Crystal & Symmetry & Case & Functional & Remark & Result & measured \\
\hline
pyrite-type PtSb$_2$ & - & In substitutional on Sb (InSb), sublattice concentration 1/16 & r2SCAN & - & mean density of states in a window of roughly ±0.4 eV centred on E$_F$ 0.283 states/eV per atom & - \\
InGa2As3 & Cmc21 & (110) surface, 12.0 Å film & PBEsol & - & surface formation energy 0.52 J/m^2 & - \\
(0001)-oriented hcp K surface & P6$_3$/mmc & film thickness 11.7 Å & PBE & doubtful & mean nearest-neighbour (NN) spacing 4.668 Å; closest atom–atom distance 4.668 Å & - \\
(111)-oriented fluorite-type CuAl$_2$ surface & - & film thickness 13.2 Å & PBEsol & - & mean density of states in a window of roughly ±0.2 eV centred on E$_F$ 0.406 states/eV per atom & - \\
Mg2SnO4 & Pbam & (010) surface, 14.7 Å film & PBE0@PBE & - & ionization potential 8.40 eV & - \\
(010)-oriented ordered Zr$_{0.5}$Ti$_{0.5}$Si$_2$ surface & Amm2 & film thickness 7.2 Å & optB88-vdW & - & E$_{vac}$ − E$_F$ 4.62 eV & - \\
Y$_2$O$_3$ & R$\bar{3}$c & - & PBE & - & atomic volume 14.8 Å^3/atom & Y2O3 (Ia-3): volume 14.91 Å³/atom (diffraction) \\
Hf3ZrNb2N6 & P3m1 & - & PBE & - & mean density of states in a window of roughly ±0.4 eV centred on E$_F$ 0.345 states/eV per atom & - \\
NbNaCl$_6$ & P2$_1$/c & isolated sheet, thickness 1 layer & HSE06@PBE & - & calculated energy band gap 3.93 eV & - \\
NiCo$_2$Rh & Pmm2 & - & PBEsol & - & total magnetic moment per atom 1.23 μB/atom & - \\
Mo$_3$Ta$_3$N$_4$ & P4mm & - & PBE & - & ΔE$_f$ -0.72 eV atom⁻¹ & - \\
Ni3Zn2Sn2 & C2/m & (001) surface, 9.4 Å film & PBEsol & - & calculated energy band gap 0.00 eV & - \\
(100)-oriented NbTaAsP surface & Imm2 & film thickness 8.4 Å & PBEsol & - & mean nearest-neighbour (NN) spacing 2.482 Å; separation of the film's two opposite outermost atomic planes 6.995 Å; closest atom–atom distance 2.352 Å & - \\
(111)-oriented cuprite Cu$_2$O surface & - & film thickness 5.0 Å & PBE & - & mean nearest-neighbour (NN) spacing 1.848 Å; separation of the film's two opposite outermost atomic planes 4.031 Å; closest atom–atom distance 1.824 Å & - \\
(110)-oriented ZnPd$_2$Ti surface & P4/mmm & film thickness 4.6 Å & PET-OMAD-S (machine-learned potential) & - & surface formation energy 1.34 J/m^2 & - \\
HfTiSe2Te2 & P3m1 & P substituting for Te (next to 3 Ti), 1 in 8 & MACE-MPA-0 (machine-learned potential) & doubtful: it includes the strain energy of another functional's geometry & substitutional energy 0.92 eV & - \\
orthorhombic perovskite TiCaO$_3$ & - & - & PBEsol & - & atomic volume 11.1 Å^3/atom & volume 11.17 Å³/atom (298 K, diffraction) \\
Nb3CN2 & C2/m & (100) surface, 4.7 Å film & PBEsol & - & surface formation energy 3.17 J/m^2 & - \\
Al4Sb3As & P-43m & neutral As-on-Sb antisite, 32-atom cell, from the pure elements & PBE & - & formation enthalpy -0.54 eV & - \\
ZnMnO$_3$ & R32 & - & HSE06 & - & highest spin magnetic moment among all atomic sites 2.572 μB & - \\
defect chalcopyrite CdGa2S4 & I-4 & neutral Cd vacancy, 35-atom cell & PBE & - & total spin magnetic moment of the cell 2 μB; highest spin magnetic moment among all atomic sites 0.199 μB & - \\
SnGe2O6 & C2 & - & PBE & - & K$_0$ 29 GPa & - \\
V$_2$Ti$_4$ZrHfSi$_8$ & Cmmm & - & PBEsol & doubtful: the cell and its end members may not have kept one structure & mixing energy relative to ZrTi$_2$VSi$_4$ and HfTi$_2$VSi$_4$ in the Pmmm structure 0.183 meV per atom & - \\
GaSc$_2$N$_3$ & - & (10$\bar{1}$0)-oriented film, thickness ≈ 8 Å, indexed as {211} in the underlying cubic cell, Bi substituted for the outermost Sc & PBEsol & - & mean nearest-neighbour (NN) spacing 2.089 Å; thickness between the outermost atoms 7.423 Å; substituent–host NN distance in the slab 2.191 Å & - \\